Simulation summary

Calculations on Ba2SnZrO6 (P4/mmm) with DFT (PBEsol) (remark: without LO-TO splitting) yield a maximum zone-center phonon frequency (no LO-TO splitting) of 705 1/cm. Calculations on Ni2PI (P-6m2) with vdW-DF-cx yield a compression modulus of 99 GPa. With r2SCAN meta-GGA, we obtain for Hg3SSeTe (P3m1) (remark: doubtful) a ΔE_f of -0.18 eV atom⁻¹. With MACE-MPA-0 (machine-learned potential), we obtain for PbSnSTe (Pmm2) a V/N of 31.8 Å^3/atom. Calculations on Rh5PtB6 (R32) with r2SCAN meta-GGA (remark: doubtful: it includes the strain energy of another functional's geometry) yield a ΔE_f of -0.34 eV atom⁻¹. Calculations on PtNi3Al4 (P4/mmm) (shear strain of +1.8% between the [001] and [110] directions) with DFT (PBEsol) yield a calculated energy band gap of 0.00 eV. With DFT (PBE), we obtain for ScAl3N4 (Cm) (Cm atomic arrangement with 46% mixed pairs) a V/N of 11.6 Å^3/atom. Calculations on Ba2H3NO6 (P-62m) ((0001) biaxial strain, ε = +3.6%) with DFT-LDA yield a calculated smallest valence-to-conduction band gap at the same k-point of 2.829 eV. With DFT (PBEsol), we obtain for L12 lanthanum tristannide (under uniaxial strain of +2.25% in the [001] direction, other dimensions fixed) (remark: doubtful) a mean density of states in a window of roughly ±0.2 eV centred on E_F of 0.609 states/eV per atom and an average electron speed at the Fermi level of 5.987 10⁵ m/s. Calculations on CsCu2I3 (Cmcm) with DFT (PBEsol) yield a min. optical phonon freq. at Γ (imag. as negative) of -37.26 1/cm, a direction-averaged optical dielectric constant of 4.660 and a n_avg (long-wavelength limit, mean over directions) of 2.159. Calculations on hafnium mononitride (P63mc) with DFT (PBE) (remark: doubtful: it includes the strain energy of another functional's geometry) yield a ΔE_f of -1.26 eV atom⁻¹. As measured, HfN (Fm-3m) has a formation enthalpy of -368.84 kJ/mol (298 K). Calculations on NiClI (R3m) with DFT-LDA yield a ΔE_f of -0.53 eV atom⁻¹. With PBE0+D3(BJ), we obtain for TaVO5 (Pmn21) (+1.6% (010) biaxial strain, out-of-plane dimension fixed) a calculated energy band gap of 3.88 eV. With DFT (PBEsol), we obtain for Al4NPAs2 (P-42m) (remark: doubtful) a mean density of states in a window of roughly ±0.2 eV centred on E_F of 0.033 states/eV per atom. Calculations on tantalum metal (Im-3m) with LAK yield a V/N of 19.0 Å^3/atom. Measurements on it find a volume of 18.01 Å³/atom (diffraction). With DFT-LDA, we obtain for Sn2PtS5Se (P3m1) (uniaxially strained by +1% along [0001]) (remark: doubtful) a m_h* (harmonic average over directions) of 1.143 m_e. Calculations on CeC3O6H3 (R3m) ((0001) biaxial strain, ε = -1%) with DFT (PBEsol) yield a lattice parameter a of 10.54 angstrom, a c-axis lattice parameter of 4.086 angstrom, a density ρ of 3.485 g cm⁻³, a mean distance to the closest neighbouring atom of 1.286 angstrom, a minimum first-shell coordination distance d_min of C of 1.112 angstrom and a longest center-to-vertex distance in the C coordination polyhedron of 1.112 angstrom. Measurements on unstrained CeC3O6H3 (R3m) find a = 10.706, c = 4.12 Å (296 K, diffraction). With DFT (PBEsol), we obtain for NiCu (Pm-3m) a V/N of 10.8 Å^3/atom. With DFT-LDA, we obtain for a sheet of In2TeSe (-1% biaxial strain in its plane) an effective mass of electrons of 0.38 m_e. Calculations on a sheet of C (-1% uniaxial strain in its plane, at right angles to a shortest lattice vector) with non-SCC DFTB+LJ (tight binding) (remark: doubtful: the k-mesh, or the interpolation on it, may be too coarse) yield a strain energy per atom of 2.780 meV per atom and a uniaxial membrane stress (negative in compression) of -3.732 N/m. Calculations on In3AlGaP5 (Cm) with DFT (PBEsol) yield an effective mass of electrons of 0.10 m_e. Calculations on Pb2SnTiO6 (Fm-3m) (under an applied pressure of 4.5 GPa) with r2SCAN meta-GGA yield a m_h* (harmonic average over directions) of 0.553 m_e. Calculations on LaYAl2O6 (I-42m) with AM05 (remark: doubtful: it includes the strain energy of another functional's geometry) yield a ΔE_f of -3.45 eV atom⁻¹. With MACE-MPA-0+D3(BJ) (machine-learned potential), we obtain for CSiO4 (C2) a ΔE_f of -1.97 eV atom⁻¹.